Computed values

Zr4P3S [R-3m, No. 166], tantalum atom occupying a zirconium lattice site (Ta(Zr)) (next to 6 P), 1 out of 16 / r²SCAN (remark: doubtful: the cells may differ in a second way, such as a distortion that only some of them made, so their differences needn't come from the stated change) / near-Fermi-level density of states (DOS, window half-width ≈ 0.4 eV) 0.409 states/eV per atom
Ti4SiC2As [P-6m2, No. 187] / r²SCAN / atomic volume 13.1 A^3/atom
Zr4NbC2N3 [R3m, No. 160] / r²SCAN / lattice parameter a 3.264 Å / cell length c 39.62 Å
Cs4Na2Li2Te3Se [Fmm2, No. 42] / PET-OMat-S+D3(BJ) (machine-learned potential) / isotropic shear modulus μ (Hill approximation) 8.45 GPa / Young's modulus E in the Hill approximation 21.83 GPa / ω_max(Γ) of the simulation cell 261.1 cm^-1 / Cs2NaLiTe2–Cs2NaLiSe2 mixing energy (P-4m2 endmembers as reference) 6.898 meV per atom / Poisson's ratio (Voigt–Reuss–Hill average) 0.292 / longitudinal sound velocity vl (polycrystalline) 2.635 km/s
HgZn2S2Te [P3m1, No. 156], neutral sulfur on the mercury site (S(Hg)), 24-atom supercell, referenced to the pure elements / GGA-PBEsol / formation enthalpy 2.17 eV
intermetallic TaNb3Au2 [Imma, No. 74] / PET-MAD-S 1.6 (machine-learned potential) / atomic volume 17.8 A^3/atom
intermetallic Ti2VAu [P42/mmc, No. 131] / r²SCAN+rVV10 / near-Fermi-level density of states (DOS, window half-width ≈ 0.4 eV) 0.953 states/eV per atom
intermetallic Y3Fe8Ni [R-3m, No. 166], neutral missing iron atom (v(Fe)) (7-fold site), supercell of 36 atoms / r²SCAN / near-Fermi-level density of states (DOS, window half-width ≈ 0.4 eV) 0.726 states/eV per atom / electron spin polarization in an energy window around EF -50.22 % / total spin moment per cell 53.05 μB / largest local spin magnetic moment μ_spin 2.804 μB
americium phosphide (AmP) [Fm-3m, No. 225] / r²SCAN / atomic volume 23.7 A^3/atom; vs lab value: volume 23.29 Å³/atom (diffraction)
A15 V3Pt [Pm-3n, No. 223] / GGA-PBEsol / near-Fermi-level density of states (DOS, window half-width ≈ 0.4 eV) 1.249 states/eV per atom
SnGeSi2O8 [P1, No. 1] / GGA-PBEsol / atomic volume 16.5 A^3/atom
intermetallic Ta5Rh4Pt [P4/mmm, No. 123], (101)-oriented surface, film 8.4 angstroms in thickness / r²SCAN / average nearest-neighbour interatomic distance 2.678 Å / vertical distance between the film's topmost and bottommost nuclei 7.663 Å / closest atom–atom distance 2.602 Å
gallium vanadium oxide (GaVO4) [Pnc2, No. 30] / GGA-PBEsol / isotropic shear modulus μ (Hill approximation) 65.62 GPa / Young's modulus E in the Hill approximation 176.7 GPa / Poisson's ratio (Voigt–Reuss–Hill average) 0.346
CaYPd4Al2 [P-6m2] / r²SCAN / near-Fermi-level density of states (DOS, window half-width ≈ 0.4 eV) 0.475 states/eV per atom
InAl4PAs4 [R3m, No. 160], selenium atom occupying an arsenic lattice site (Se(As)) (site 3 of 4), 1 out of 16 / r²SCAN / lattice parameter a 4.048 Å / cell length c 49.51 Å / mean dopant-site bond length (CN = 4) 2.560 Å / relative change in mean atomic volume -0.052 %
Ge4Si9C [Cm], neutral Si-on-Ge antisite (next to 4 Si), 28-atom cell, from the pure elements / PET-OMat-S (machine-learned potential) / formation enthalpy -0.07 eV